Q: What does GGA-PBE give for CrSi2 (space group Fm-3m)?
A: The average volume per atom is 15.2 A^3/atom.
As measured, CrSi2 (P6422) has a volume of 12.02 Å³/atom (diffraction).

Task: estimate the PET-MAD-S 1.6 (machine-learned potential) result for rock-salt GaAs (space group Fm-3m) (remark: without LO-TO splitting).
Answer: highest optical phonon frequency at Γ 114 1/cm
When GaAs (F-43m) is measured, the highest zone-centre phonon is 268.2 cm⁻¹ (far-infrared ellipsometry).

Q: What does r²SCAN give for half-Heusler MnPtSb?
A: The lowest optical phonon frequency at Γ (imaginary shown as negative) is 159.4 1/cm.

Task: estimate the PET-MAD-S 1.6+D3(BJ) (machine-learned potential) result for ordered Cd0.5Hg0.5Br2 (space group P-4m2).
Answer: average volume per atom 32.7 A^3/atom